Computed values

ScAgMnO4 [Pmc21]; DFT (r2SCAN); maximum local spin moment: 3.020 μ_B
monoclinic FeSO3F [P21/c]; DFT (r2SCAN); maximum local spin moment: 4.170 μ_B
monoclinic Mn2Rb2Cs4O5 [C2/m]; DFT (r2SCAN); maximum local spin moment: 4.250 μ_B
cubic Mn4Co3SrO12 [Im-3]; PBE+U; maximum local spin moment: 3.770 μ_B
corundum-type vanadium sesquioxide, -1.5% uniaxial strain along [0001]; DFT-PBE; maximum local spin moment: 1.060 μ_B; energy difference ΔE with respect to the unstrained lattice: 1.817 meV per atom; uniaxial stress (tension positive): -3.688 GPa [experimental value: unstrained V2O3 (R-3c): ordered moment 1.2 μB (for V)]
hexagonal MnInO3 [P63/mmc]; DFT-PBE (remark: doubtful); maximum local spin moment: 3.606 μ_B [experimental value: MnInO3 (hexagonal manganite, P63cm): ordered moment 3.25 μB (for Mn, 1.5 K, neutron powder diffraction)]
hexagonal perovskite rubidium nickel chloride; DFT (r2SCAN); maximum local spin moment: 1.573 μ_B [experimental value: ordered moment 1.3 μB (for Ni, neutron diffraction)]
orthorhombic Co2Ba4O7 [Cmce]; PBE+U; maximum local spin moment: 2.880 μ_B
cubic TlMnF3 (thallium manganese fluoride) [Pm-3m], +0.75% uniaxial strain along [001]; DFT-PBE; maximum local spin moment: 4.409 μ_B; energy difference ΔE with respect to the unstrained lattice: 0.085 meV per atom; uniaxial stress (tension positive): 0.528 GPa [experimental value: unstrained TlMnF3 (cubic perovskite, Pm-3m): ordered moment 4.9 μB (for Mn, 4.2 K, neutron diffraction)]
rutile manganese(II) fluoride [P42/mnm]; DFT-PBE; maximum local spin moment: 4.534 μ_B [experimental value: ordered moment 5 μB (rutile, for Mn)]
orthorhombic Co8GdP5 [Pmmn]; PBE+U; maximum local spin moment: 6.910 μ_B
trigonal HgMnSSe [P3m1], at 2 GPa; DFT-PBEsol; maximum local spin moment: 4.222 μ_B
rhombohedral GdAlO3 (gadolinium aluminate) [R-3c]; DFT-PBE; maximum local spin moment: 6.779 μ_B [experimental value: GdAlO3 (Pnma): ordered moment 6.1 μB (for Gd, below 0.83 of the Néel temperature, neutron diffraction)]
monoclinic Fe11Cr6C5 [C2/m]; DFT-PBE; maximum local spin moment: 1.510 μ_B
olivine lithium manganese phosphate; HSEsol (remark: not the ground state); maximum local spin moment: 4.604 μ_B [experimental value: ordered moment 5.2 μB (olivine, for Mn, neutron diffraction)]
Cr2I2ClBr3, sheet, -0.5% biaxial strain in its plane; PBEsol+U; maximum local spin moment: 3.195 μ_B